Within r2SCAN meta-GGA, Sc3HfN4 (P63/mmc) is found to have a heat of formation of -2.11 eV/atom.
Mn2MgCaO4 (Pmn21, no. 31) was studied in HSEsol, where its atomic volume equals 13.4 Å³ per atom.
Within r2SCAN meta-GGA, Ru2NbEr(331) (Fm-3m, no. 225) is found to have a vacuum work function of 3.63 eV.
Within r2SCAN+rVV10, Ge5P6Se5 (Pm) is found to have an atomic volume of 22.7 Å³ per atom.
Within r2SCAN meta-GGA, Ta3Al3C (Fd-3m) is found to have a modulus of elasticity in shear of 123 GPa and a Young's modulus of elasticity of 308 GPa.
Within HSE06 hybrid DFT, ilmenite-type ZnGeO3 (R-3) is found to have a calculated direct gap Eg^dir of 4.61 eV.
MgAgLaTeO6 (P21, no. 4) was studied in r2SCAN meta-GGA, where its ρ equals 6.71 g/cc and its crystal binding energy relative to isolated atoms equals 4.89 eV/atom.
VAlO4 (Cmcm, no. 63) (temperature: 300) was studied in HSE06 hybrid DFT, where its c-axis lattice thermal conductivity at 300 K from the Boltzmann transport equation with HSE06 equals 17.27 W/m-K.
BiTi (P4/nmm, no. 129) was studied in r2SCAN+D4, where its total magnetic moment per atom equals 0.00 μB/atom.
Within r2SCAN, from the Fermi surface, Pr23Os7Cd4 (P63mc) is found to have a direction-averaged plasma frequency of 0.87 eV.
PdO2 (R-3m, no. 166) was studied in r2SCAN meta-GGA, where its ρ equals 5.48 g/cc, its energy relative to competing phases equals 32 meV per atom and its crystal binding energy relative to isolated atoms equals 3.68 eV/atom. When PdO2 (rutile, P42/mnm) is measured, the density is 7.44 g/cm³ (powder, pycnometric).
CsPtIrTe3 (C2/m) was studied in HSE06 hybrid DFT, where its calculated band-gap energy equals 0.00 eV.
NiMgP2O7 (P1, no. 1) was studied in r2SCAN+U, where its calculated band-gap energy equals 3.54 eV.
VOF (P21/m, no. 11) was studied in r2SCAN+U+rVV10, where its modulus of elasticity in shear equals 87 GPa and its Young's modulus of elasticity equals 223 GPa.
Within DD-r2SCANH with spin-orbit coupling, BaI2O6 (C2/c, no. 15) is found to have a bandgap difference (lowest direct − fundamental, DD-r2SCANH) of 0.13 eV.
rock-salt YS (Fm-3m) (spin-orbit: if heavy) was studied in linear response in r2SCAN, where its electron-phonon coupling parameter λel-ph equals 0.71.
Within Meep, on r2SCAN with the gap of HSE06, Mg2TeBr2 (R3m) is found to have an ER of the wire-grid polarizer (WGP) at 193 nm of 35.3 dB and a transmission of the wire grid at 193 nm of 22 %.
Ga2ZnGeN4 (Pmn21, no. 31) was studied in r2SCAN meta-GGA, where its lattice contribution to the thermal conductivity at 300 K, maximized over direction (Boltzmann equation, r2SCAN functional) equals 97.24 W/m-K.
Within HSE06 hybrid DFT, Rb2Te2 (Pbam) is found to have a calculated band-gap energy of 0.99 eV.
K2GdScS4 (P2/m) was studied in r2SCAN meta-GGA (remark: the magnetic order is undecided), where its total magnetic moment per atom equals 0.88 μB/atom.
Within optB86b-vdW, Sn3Se4 (R-3m) is found to have an atomic volume of 26.4 Å³ per atom.
Fe2Se3S (Pc) was studied in HSE06 hybrid DFT, where its calculated band-gap energy equals 1.71 eV.
NaH (P63/mmc, no. 194) was studied in r2SCAN meta-GGA, where its atomic volume equals 13.9 Å³ per atom. Measurements on NaH (Fm-3m) find a volume of 14.53 Å³/atom (diffraction).
inverse spinel Al2NiO4(010) (Imma, no. 74) was studied in r2SCAN+U, where its surface energy γ equals 1.79 J m-2.